First-principles data

CuRh(11-20) in No. 187, t_film = 6.7 Å
functional: PBE
E_surf: 1.89 J/m2

NiFe in P2/m
functional: CHGNet 0.3.0 (machine-learned potential)
volume per atom: 11.2 Å^3/atom
experiment: NiFe (P4/mmm): volume 11.49 Å³/atom (diffraction)

Mg2SnSiN4 in I-4
functional: PBE+D3
directionally averaged hole effective mass (harmonic mean): 1.074 m_e

wurtzite aluminum nitride(10-10), t_film = 21.4 Å
functional: HSE06@PBE
ionization energy: 6.53 eV
experiment: AlN (P63mc): ionisation energy 9.5 eV (air-exposed epitaxial film, unchanged after sputter and anneal, synchrotron ARUPS)

LuGdO3 in No. 62
functional: PBE
remark: doubtful
E_form: -3.43 eV atom⁻¹

PbSbAsO6 in No. 149
functional: LDA
longitudinal wave speed c_L in a polycrystal: 5.183 km/s
transverse acoustic velocity v_T in polycrystalline form: 2.757 km/s
Θ_D (elastic): 386.8 K

indium(10-10) in No. 194, t_film = 5.8 Å
functional: MACE-MPA-0 (machine-learned potential)
remark: doubtful
E_surf: 0.33 J/m2
experiment: In (I4/mmm): mean surface energy 0.63 J/m² (generally measured just below the melting point)

L12 Zn3Ti(111) in No. 221, t_film = 11.1 Å
functional: PBEsol
DOS within ~0.2 eV of E_F: 0.822 states/eV per atom